First-principles data

- Pb2AlTaO6 (Pmm2): DFT-PBEsol ⟨ε∞⟩ 6.700, static refractive index n(0) averaged over directions 2.588
- GaIn₂Zr (I4/mmm): DFT-r2SCAN (remark: without LO-TO splitting) highest Γ-point phonon frequency 190 cm-1
- F₈MgY₂ (C2/m): DFT-PBEsol heat of formation -4.0 eV/atom
- NaAgIn2S2Te2 (C2): MACE-MPA-0+D3(BJ) (machine-learned potential) bulk elastic modulus 28 GPa
- Ba₂O₈Sn₃ (C2/m), (001) biaxial strain, ε∥ = +1.5%, ε⊥ = 0: HISS (remark: without LO-TO splitting) highest Γ-point phonon frequency 646 cm-1
- scheelite-type KTcO4 (I41/a): DFT-PBEsol bulk elastic modulus 22 GPa
- Ba₃Zn (P4/mmm): BEEF-vdW theoretical band-gap energy 0.0 eV
- BaBiIO₂ (I4mm): PET-OMat-S (machine-learned potential) volume per atom 26 Å^3/atom; vs experiment: BaBiIO2 (Cmcm): volume 24.69 Å³/atom (diffraction)
- HgN₂ (C2/m): DFT-PBEsol (remark: doubtful) lattice parameter c 7.826 Å
- HfI₆Li₂ (R3̄): HSE06+D3 (remark: without LO-TO splitting) highest Γ-point phonon frequency 238 cm-1
- Cd3ZnO4 (I4/mmm): DFT-r2SCAN volume per atom 12 Å^3/atom
- ZnZr₅ (P4/mmm): r²SCAN+SOC volume per atom 22 Å^3/atom
- K₂Pd₂PtTe₄ (C2/m): DFT-r2SCAN electron effective mass 0.48 mₑ
- As₃Ga₅PSb (R3m), ε_[112̄0] = +2.25%, uniaxial: DFT-PBEsol volume per atom 24 Å^3/atom
- Mo₂NiRh (Pmmm): BEEF-vdW (remark: without LO-TO splitting) highest Γ-point phonon frequency 233 cm-1
- H₆OsSr₂ (Fm3̄m): r²SCAN+D3(BJ)-ATM total (electronic + ionic) dielectric constant 9
- Sr2LuPO6 (Fm-3m), started as R-3: DFT-HSE06 volume per atom 12 Å^3/atom
- NPSr₂ (Cm): DFT-HSE06 electronic DOS in a window of about ±0.4 eV centered on the Fermi energy 0.401 states/eV per atom
- Hf2PbC (P63/mmc), -1.5% biaxial strain in the (0001) plane: DFT-PBEsol (remark: without LO-TO splitting) highest Γ-point phonon frequency 613 cm-1
- AlLaPt₂ (R3̄m): DFT-r2SCAN minimum optical phonon frequency ω_min at the Γ point (imaginary modes negative) 87.01 cm-1
- PbSn4SeTe4 (I4mm), +1% biaxial strain in the (100) plane: N12 theoretical band-gap energy 0.2 eV
- BaMgO₈Si₂Zn₂ (P3̄): DFT-r2SCAN electron effective mass 0.40 mₑ
- C₂HfTiW (R3m): N12 electronic DOS in a window of about ±0.2 eV centered on the Fermi energy 0.342 states/eV per atom
- AsBi₂Y₃ (P3̄m1), in the unit cell of Y₃PBi₂: DFT-r2SCAN (remark: without LO-TO splitting) highest Γ-point phonon frequency 192 cm-1
- Ag₂CdSSnTe₃ (Cm), ε_[010] = -3%, uniaxial: PET-OMat-S (machine-learned potential) minimum optical phonon frequency ω_min at the Γ point (imaginary modes negative) 27.75 cm-1
- Sr2CaPbS4 (P2/m): mBEEF hole conductivity effective mass (directional harmonic mean) 0.679 mₑ
- chromium gallium carbide (C2/m): DFT-r2SCAN a-axis lattice constant 5.065 Å, cell parameter along the b axis 2.925 Å, lattice parameter c 6.574 Å, D_calc 6.551 g/cm³, ⟨dNN⟩ 2.178 Å, interaxial angle β in the conventional cell 104.8 °; vs experiment: Cr2GaC (P63/mmc): density 6.81 g/cm³ (theoretical density from lattice parameters)
- CNaP (Cc): PET-OMat-S (machine-learned potential) Debye temperature from elastic wave velocities 184.7 K
- trigonal silver fulminate (AgCNO), at a pressure of 4 GPa: DFT-r2SCAN a-axis lattice constant 14.69 Å, lattice parameter c 5.629 Å, D_calc 4.260 g/cm³, ⟨dNN⟩ 1.427 Å, shortest N–neighbor distance in the first coordination shell 1.170 Å, change in cell volume -11.68 %; vs experiment: AgCNO (trigonal, R-3) at ambient pressure: a = 15.427, c = 5.726 Å (single crystal, X-ray diffraction), density 3.796 g/cm³ (single crystal, X-ray density, X-ray diffraction)
- CLa₃Tl (Pm3̄m): WC electronic DOS in a window of about ±0.2 eV centered on the Fermi energy 0.716 states/eV per atom
- orthorhombic nickel monogermanide (Pnma), ε_[010] = -3%, uniaxial: DFT-r2SCAN λ 0.250, mean free path le of conduction electrons at 300 K 11.58 nm
- Ag₂Cs₂HfS₃Se (P1): MACE-MPA-0 (machine-learned potential) volume per atom 31 Å^3/atom